{"compound": "Heusler Co2MnSn", "method": "r2SCAN+rVV10", "cohesive energy [eV per atom]": 4.39}
{"compound": "Ni3S2", "space_group": "R32", "method": "HSE06+D3", "remark": "D3 may have made this false", "spin moment of Ni [μB]": 0.00}
{"compound": "antifluorite sodium telluride", "method": "PBE0", "calculated band gap [eV]": 3.52}
{"compound": "nickel carbonate (NiCO3)", "space_group": "#167", "method": "r2SCAN+rVV10", "lattice constant a [Å]": 4.583, "lattice constant c [Å]": 14.525, "experimental value": "a = 4.598, c = 14.723 Å (calcite type, 299 K, X-ray diffraction)"}
{"compound": "Ag2In2GeSe6", "space_group": "#9", "method": "PBE", "formation energy [eV/atom]": -0.36}
{"compound": "spinel mercury chromium sulfide", "method": "HSEsol", "remark": "the highest of several", "LO phonon at Γ [cm⁻¹]": 396}
{"compound": "chalcopyrite lithium gallium telluride", "method": "r2SCAN+D4", "lattice constant a [Å]": 6.336, "lattice constant c [Å]": 11.782, "experimental value": "a = 6.338, c = 11.701 Å (chalcopyrite, 300 K, powder XRD)"}
{"compound": "hexagonal rhenium diboride", "method": "r²SCAN", "bulk modulus [GPa]": 354, "experimental value": "bulk modulus 360 GPa (hexagonal ReB2, synchrotron powder XRD in diamond anvil cell)"}